Calculated properties

1. ZrNbSn intermetallic (I4/mmm): DFT (PBEsol) volume 21 Å³/atom
2. BrCaNSr (R3m): DFT (PBEsol) lowest zone-center optical phonon frequency (negative if imaginary) 84.78 cm-1, mean electronic dielectric constant ε_∞ 5.158, lattice thermal conductivity (κ_xx + κ_yy + κ_zz)/3 at 300 K 3.528 W/m·K, κ_L perpendicular to c at 300 K 4.063 W/m·K, c-axis phonon thermal conductivity κ_ph at T = 300 K 2.458 W/m·K, mean κ_lat of the monoisotopic crystal at T = 300 K 3.558 W/m·K
3. Cu₅Sn intermetallic (R32): r2SCAN+SOC mean density of states in a window of roughly ±0.2 eV centred on E_F 0.276 states/eV per atom
4. Lu3ZrO (Pm-3m): DFT (PBEsol) K_0 89 GPa
5. CaKO₄PbRb (P2/m): r2SCAN+rVV10 volume 16 Å³/atom
6. TiIr intermetallic (Cmmm), (001)-plane biaxial strain: +0.75%: HSE06 hybrid DFT computed band gap 0.0 eV [experimental value: unstrained TiIr (phase not stated): band gap 0 eV (a metal, no gap)]
7. CsRbPdCl₄ (cesium rubidium palladium chloride) (Pmmm): r2SCAN meta-GGA volume 35 Å³/atom
8. Hg₂MgS₃TeZn (Cm): r2SCAN meta-GGA directionally averaged hole effective mass (harmonic mean) 0.285 m₀, highest Gamma-point phonon wavenumber of the calculated cell 334.9 cm-1, formation energy referenced to the I4̄2m phases of MgHg₂ZnS₄ and MgHg₂ZnTe₄ 23.56 meV per atom
9. B₂GaIn₃P₆ (P3m1): PET-OMat-S+D3(BJ) (machine-learned potential) volume 20 Å³/atom
10. LuCuGe (P63/mmc): HSE06 hybrid DFT computed band gap 0.0 eV
11. InAlSe2 (Cc): DFT (PBEsol) isotropic aggregate V_S 1.743 km/s, Debye temperature (elastic) 195.3 K
12. CaSc₂SnO₆ (calcium scandium tin oxide) (R3): DFT (PBEsol) (remark: without LO-TO splitting) highest optical phonon frequency at Γ 646 cm-1
13. Mg₄InSn intermetallic (P4/mmm): DFT (PBEsol) mean density of states in a window of roughly ±0.2 eV centred on E_F 0.312 states/eV per atom, VRH shear modulus G 21.81 GPa, modulus of elasticity (Hill average) 55.60 GPa, C11 66.73 GPa, C12 24.06 GPa, C13 31.40 GPa
14. In4PAs2Sb (I-42m): PET-OMat-S (machine-learned potential) C44 33.87 GPa, VRH Poisson's ratio 0.273, estimated Vickers hardness (empirical correlation) 3.787 GPa, polycrystalline longitudinal elastic wave velocity v_l 3.927 km/s, isotropic aggregate V_S 2.195 km/s, Debye temperature (elastic) 233.2 K
15. ScRhGaAl₄ intermetallic (P4/mmm): PET-MAD-S 1.6 (machine-learned potential) lowest zone-center optical phonon frequency (negative if imaginary) 137.3 cm-1
16. NbVB₈ (niobium vanadium boride) (C2/m): DFT (PBEsol) lowest zone-center optical phonon frequency (negative if imaginary) 233.9 cm-1
17. Ba2AuCuP2 (P-6m2): r2SCAN meta-GGA (remark: doubtful) phonon-limited in-plane resistivity ρ_ab at 300 K 65.06 μΩ-cm, c-axis ρ_e-ph at 300 K 187.2 μΩ-cm, e-ph coupling constant 0.192, mean free path l_e of conduction electrons at 300 K 11.26 nm
18. HfInSn (Cmcm): SevenNet-0 (machine-learned potential) (remark: without LO-TO splitting) highest optical phonon frequency at Γ 134 cm-1
19. Mg2ZnS3 (Cc), on the lattice of Mg2ZnSe3: ωB97X computed band gap 7.9 eV
20. filled β-cristobalite-type CsN₂Ta: DFT (PBEsol) conduction-band effective mass 0.37 m₀
21. Co₂ZnGe (cobalt zinc germanide) (Cmmm): DFT (PBEsol) (remark: doubtful: it relaxed to a cell whose proportions differ from the given one's by over 8%) volume 11 Å³/atom
22. Ag₄CuGaAs (silver copper gallium arsenide) (P4/mmm), with the lattice vectors of Pd₄CuGaAs: r2SCAN meta-GGA average nearest-neighbor distance ⟨d_NN⟩ 2.580 Å, mean Ag-site bond distance (CN = 11) 2.737 Å
23. CaZrN₂ (calcium zirconium nitride) (R3̄m), pressure: 12 GPa: DFT (PBEsol) lowest zone-center optical phonon frequency (negative if imaginary) 180.2 cm-1
24. SrMgSn₂Al intermetallic (I4̄m2): DFT (PBEsol) ρλ figure of merit for c-axis transport 12.62 10⁻¹⁶ Ω m²
25. SrRh2P2 (P3221): DFT (PBEsol) E_form -1.0 eV per atom
26. MgCd₅Zn₄Sn₂ intermetallic (I4/mmm): PET-OMAD-S (machine-learned potential) E_form 0.0 eV per atom
27. Al₂O₃ (aluminum oxide) (R3m), (101̄0)-plane biaxial strain: -1.2%: rMS-RPBEl computed band gap 4.6 eV [experimental value: unstrained Al2O3 (R-3c): band gap 9.0 eV]
28. VZnSe₂ (vanadium zinc selenide) (P4̄m2), with the lattice vectors of VMnSe₂: HSE06+D3(BJ) computed band gap 0.0 eV
29. MgCdSn2P2As2 (P1), +3% uniaxial strain along [100], other dimensions held: HSEsol (remark: without LO-TO splitting) highest optical phonon frequency at Γ 345 cm-1
30. BaSn₂Te₃ (barium tin telluride) (C2/c): r2SCAN meta-GGA lowest zone-center optical phonon frequency (negative if imaginary) 21.92 cm-1, lattice thermal conductivity (κ_xx + κ_yy + κ_zz)/3 at 300 K 0.786 W/m·K, mean κ_lat of the monoisotopic crystal at T = 300 K 0.790 W/m·K
31. Ta₅NbC₄ (tantalum niobium carbide) (P4/m), pressure: 1.5 GPa: CHGNet 0.3.0 (machine-learned potential) lowest zone-center optical phonon frequency (negative if imaginary) 45.11 cm-1
32. Au3InSb2 (I4/mmm): r2SCAN meta-GGA mean density of states in a window of roughly ±0.2 eV centred on E_F 0.383 states/eV per atom